Q: What does HSE give for Cu3(NH3)4Br4 (I4/m)?
A: The largest atomic moment is 0.69 μB, the magnetisation is 0.00 T and the lead of parallel spins over the best other order is 0.0 meV per magnetic atom.

Q: What does GGA-PBE give for cubic TiCs2I6?
A: The net magnetic moment is 0.00 μB per atom.

Task: estimate the r²SCAN+U+rVV10 result for MnNaF4 (C2/c, No. 15).
Answer: formation energy -2.88 eV per atom

Task: estimate the r²SCAN result for SrPdIn2 (Cmcm).
Answer: bulk modulus 52 GPa

Q: What does r²SCAN+rVV10 give for MnNb2S4 (Pc)?
A: The volume is 17.6 Å³ per atom.

Task: estimate the a fit to the RPA's screening (on r²SCAN's bands) result for NaCdOF (P4/nmm).
Answer: inverse range of the screening 1.36 Å⁻¹

Task: estimate the HSE result for La2SeS2 (Pnma, No. 62).
Answer: calculated band gap 1.26 eV

Task: estimate the GGA-PBEsol result for Sr3TcN3 (P63/m) (remark: the magnetic order is undecided).
Answer: largest atomic moment 0.32 μB, magnetisation 0.09 T, size of the spin polarisation at Fermi level 41 % and lead of parallel spins over the best other order 0.0 meV per magnetic atom

Task: estimate the r²SCAN result for InNi2Nb2 (Cmmm, No. 65) (spin-restricted).
Answer: bulk modulus 165 GPa

Q: What does r²SCAN give for tetragonal spinel Mn2CuO4?
A: The largest atomic moment is 2.98 μB, the magnetisation is 0.00 T, the size of the spin polarisation at Fermi level is 0.0 % and the lead of parallel spins over the best other order is -7.9 meV per magnetic atom.

Q: What does r²SCAN give for Hf3Au3NaO8 (R-3m, No. 166)?
A: The density is 9.39 g/cm³, the energy above competing phases is 160 meV/atom and the cohesive energy is 5.90 eV/atom.

Q: What does rev-vdW-DF2 give for rhombohedral Sb2Te3?
A: The formation energy is -0.12 eV per atom.
As measured, it has a formation enthalpy of -56.5 kJ/mol (rhombohedral, 298 K).

Q: What does r²SCAN+rVV10 give for V2NaF6 (C2/m, No. 12)?
A: The energy above competing phases is 17 meV/atom.

Task: estimate the r²SCAN result for Tl2Cd2Te3 (P41212).
Answer: density 6.94 g/cm³, energy above competing phases 50 meV/atom and cohesive energy 2.30 eV/atom

Q: What does r²SCAN+U give for Fe24K12O41 (Cm, No. 8) (remark: the magnetic order is undecided)?
A: The largest atomic moment is 4.02 μB, the magnetisation is 0.24 T and the lead of parallel spins over the best other order is -154 meV per magnetic atom.

Q: What does GGA-PBE give for RbCr2O4 (C2/m)?
A: The net magnetic moment is 0.71 μB per atom.

Task: estimate the r²SCAN+rVV10 result for PtSeS (P3m1, No. 156).
Answer: volume 19.8 Å³ per atom

Task: estimate the HSEsol result for CuCs2SbBr6 (P3m1, No. 156).
Answer: calculated band gap 2.87 eV

Q: What does r²SCAN give for RuVBaH6 (Fdd2, No. 43)?
A: The spin polarisation of a current along its best direction is 0.0 %, the largest altermagnetic splitting is 0.00 eV, the mean altermagnetic splitting is 0.000 eV and the lead of the best altermagnetic order over the best other is -9.6 meV per magnetic atom.

Task: estimate the r²SCAN result for La3Fe2Re2O12 (P1) (remark: the magnetic order is undecided).
Answer: net magnetic moment 0.26 μB per atom

Q: What does HSE give for LaNbO4 (I41/a)?
A: The volume is 14.1 Å³ per atom.
Experiment gives LaNbO4 (C2/c) a volume of 13.85 Å³/atom (diffraction).

Task: estimate the PBEsol+DMFT at 600 K with a fixed double counting result for γ-VH2 (Fm-3m, No. 225) (double counting: fixed, kelvin: 600).
Answer: magnetic ions' share of the states at the poorer edge of the gap by DMFT, taken as 0 if there is no gap or a wide band sets it 0.0 %

Task: estimate the HSE result for LaScOS2 (P21/m).
Answer: calculated least direct gap 2.77 eV

Task: estimate the PET-OMAD, Reuss's bound at 300 K (on a structure that the potential relaxed and DFT didn't) result for YLi2NaP2 (P-3m1, No. 164).
Answer: Reuss bulk modulus at 300 K by a learned potential 31 GPa

Task: estimate the HSE result for RbIO3 (R3m, No. 160).
Answer: formation energy -0.86 eV per atom

Q: What does r²SCAN+rVV10 give for LiTl2TaTe4 (I-42m)?
A: The volume is 32.3 Å³ per atom.

Q: What does HSE give for GaZn2B3S8 (P-4, No. 81)?
A: The calculated band gap is 3.83 eV.

Task: estimate the r²SCAN result for LaNiCu3Zn (P-6m2).
Answer: bulk modulus 109 GPa

Task: estimate the r²SCAN result for Bi3Ba2F13 (I4mm, No. 107).
Answer: density 7.12 g/cm³, energy above competing phases 65 meV/atom and cohesive energy 4.34 eV/atom

Q: What does GGA-PBE give for ZrNi2Si2 (I4/mmm)?
A: The net magnetic moment is 0.00 μB per atom.

Task: estimate the r²SCAN+rVV10 result for Zr2LuTlS6 (P63/mcm, No. 193).
Answer: net magnetic moment 0.00 μB per atom

Q: What does r²SCAN give for NbRh2Sb (I4/mmm, No. 139)?
A: The shear modulus is 53 GPa and the Young's modulus is 146 GPa.